Crystal; Symmetry; Case; Theory; Result; lab value
trigonal ReS2Se2Sn; #156; -; rev-vdW-DF2; V/N 22.0 Å³/atom; -
tetragonal CGe3; #115; -; GGA-PBE; lowest zone-center optical phonon frequency (negative if imaginary) 99.68 1/cm; -
orthorhombic HfMo2W2Zr; #44; -; PET-OMAD-S (machine-learned potential); V/N 17.9 Å³/atom; -
LiMnNbO4; P4322; -; LAK; maximum site-projected spin moment 4.503 μ_B; -
ferroelectric LiO3Ta; -; -; r²SCAN; V/N 10.5 Å³/atom; volume 10.57 Å³/atom (293 K, diffraction)
tetragonal GeSc2Se2Te2; #119; under biaxial strain of -2% in the (001) plane; GGA-PBEsol; "E_strain 11.29 meV atom⁻¹; average in-plane normal stress (+ tensile, − compressive) -3.586 GPa"; -
tetragonal MoO12Re3; #123; -; GGA-PBE; V/N 13.5 Å³/atom; -
monoclinic Nb3Zr; #10; -; MACE-MPA-0 (machine-learned potential); lowest zone-center optical phonon frequency (negative if imaginary) 96.13 1/cm; -